Simulation summary

* SrPdP [I41md], -0.5% uniaxial strain along [100]: r²SCAN lattice parameter c 14.45 Å, calculated density 5.756 g cm⁻³, average nearest-neighbor distance 2.676 Å, minimum distance from Sr to its nearest neighbors 3.191 Å, largest Sr–ligand distance in the first coordination shell 3.236 Å, mean transverse normal strain 0.137 %
* Pb2MgN6C6O6 [R-3]: HSE06 (remark: doubtful: two programs disagree under PBEsol) lattice parameter c 17.04 Å
* MoNi5 [P4/mmm]: r²SCAN (remark: doubtful: two programs disagree under PBEsol) lattice parameter c 10.62 Å
* MgCdZn3S5 [R3m], -1% axial strain in the [1-100] direction: PBEsol lattice parameter c 48.14 Å, calculated density 3.930 g cm⁻³, average nearest-neighbor distance 2.347 Å, minimum distance from S to its nearest neighbors 2.308 Å, largest S–ligand distance in the first coordination shell 2.506 Å, mean transverse normal strain 0.318 %
* Zr8Pt2AgAu [I4/mmm], under biaxial strain of -2.4% in the (100) plane: r²SCAN lattice parameter c 21.68 Å, calculated density 9.776 g cm⁻³, average nearest-neighbor distance 2.873 Å, minimum distance from Au to its nearest neighbors 2.922 Å, largest Au–ligand distance in the first coordination shell 3.343 Å, strain perpendicular to the (100) plane 2.703 %
* hcp Cd: PBEsol (remark: doubtful) lattice parameter c 5.496 Å [observed: a = 3, c = 5.6 Å (hcp, 298 K)]
* Cs2K2ZnP2 [R-3m], under biaxial strain of +1.5% in the (11-20) plane: r²SCAN lattice parameter c 26.17 Å, calculated density 2.831 g cm⁻³, average nearest-neighbor distance 2.900 Å, minimum distance from P to its nearest neighbors 2.207 Å, largest P–ligand distance in the first coordination shell 2.207 Å, strain perpendicular to the (11-20) plane -0.979 %
* RbSrCO3F [P-6m2], +2% biaxial strain in the (10-10) plane: r²SCAN lattice parameter c 4.890 Å, calculated density 3.505 g cm⁻³, average nearest-neighbor distance 1.861 Å, minimum distance from F to its nearest neighbors 2.445 Å, largest F–ligand distance in the first coordination shell 2.445 Å, strain perpendicular to the (10-10) plane -1.245 % [observed: unstrained RbSrCO3F (P-6m2): a = 5.3, c = 4.79 Å]